LuAgS2 (I41/amd) (biaxially strained by -1.6% in the (100) plane) was studied in PET-OMat-S (machine-learned potential), where its volume per atom equals 20.9 Å3/atom.
VCo3N (Pm-3m) was studied in PBE, where its D(E) averaged from about 0.2 eV below to about 0.2 eV above E_F equals 1.083 states/eV per atom, its spin polarization P close to the Fermi level equals 37.81 % and its maximum local spin moment equals 1.205 μ_B.
Within MACE-MPA-0 (machine-learned potential), Pb2TiSnO6 (Amm2) is found to have a volume per atom of 13.8 Å3/atom.
SnGeSi2O8 (Imm2) was studied in SevenNet-l3i5 (machine-learned potential), where its lowest zone-center optical phonon frequency (negative if imaginary) equals -132.2 cm-1.
Within LDA, Mn3WP2As2 (Pm) ((001) biaxial strain, ε_∥ = +3.6%, ε_⊥ = 0) is found to have a net spin moment of 0.71 μB per atom.
W2AlN3 (Immm) (pressurized to 4 GPa) was studied in PBE, where its volume per atom equals 9.5 Å3/atom.
CdSbS2Br (C2/m) was studied in r²SCAN, where its a equals 13.06 Å, its b equals 3.942 Å, its lattice parameter c equals 9.813 Å, its ρ equals 4.973 g/cm³, its average nearest-neighbor distance equals 2.601 Å and its lattice angle β of the conventional cell equals 91.61 deg. Measurements on it find a = 12.938 Å (293.15 K, X-ray diffraction, on the paper's own axes).
Ti7NiSi8 (Pm) (-1.5% biaxial strain in the (001) plane) was studied in PET-OMat-S (machine-learned potential), where its volume per atom equals 14.3 Å3/atom.